[SevenNet-0 (machine-learned potential)] MnP-type PdGe (space group Pnma), +0.5% uniaxial strain along [100]: volume = 16.6 Å³/atom; vs observed: unstrained PdGe (Pnma): volume = 15.75 Å³/atom (diffraction)